- monoclinic YSc$_2$InN$_4$ (P2/m, No. 10): WC mean electron mass 0.27 m_e
- wurtzite zinc sulfide: TPSS mean electron mass 0.19 m_e; vs observed: electron mass 0.28 m_e (experimental value quoted from Madelung's 1992 compilation)
- monoclinic cadmium hafnate (C2/m, No. 12): r2SCAN mean electron mass 0.42 m_e
- orthorhombic Cs$_2$PbO$_3$ (Cmc2$_1$, No. 36), at 2 GPa: PBEsol+D3 mean electron mass 0.47 m_e
- orthorhombic Zr$_3$GeO$_8$ (Pmmm, No. 47): r2SCAN+rVV10 mean electron mass 0.38 m_e
- cubic Rb$_2$AgYCl$_6$ (Fm$\bar{3}$m, No. 225): PBEsol mean electron mass 0.37 m_e
- hexagonal lanthanum oxide: PBE+D3(BJ) (remark: doubtful) mean electron mass 1.36 m_e
- monoclinic Sn$_2$PtS$_5$Se (Cm, No. 8), +1% biaxial strain in the (100) plane: PBE+D3(BJ) (remark: doubtful: the result may have an error that comes from the set-up or the analysis) mean electron mass 1.05 m_e
- alpha-PbO2-type titanium dioxide, -3% biaxial strain in the (010) plane: mBJ (remark: doubtful) mean electron mass 1.61 m_e; vs observed: unstrained TiO2 (anatase, I41/amd): electron mass 1 m_e (single crystal)
- CdPbSeTe (P3m1): RPBE mean electron mass 0.18 m_e
- hexagonal GeHfO$_4$ (P$\bar{6}$m2, No. 187): LAK mean electron mass 0.65 m_e
- cubic KSrZrNbO$_6$ (F$\bar{4}$3m, No. 216): PBEsol mean electron mass 0.47 m_e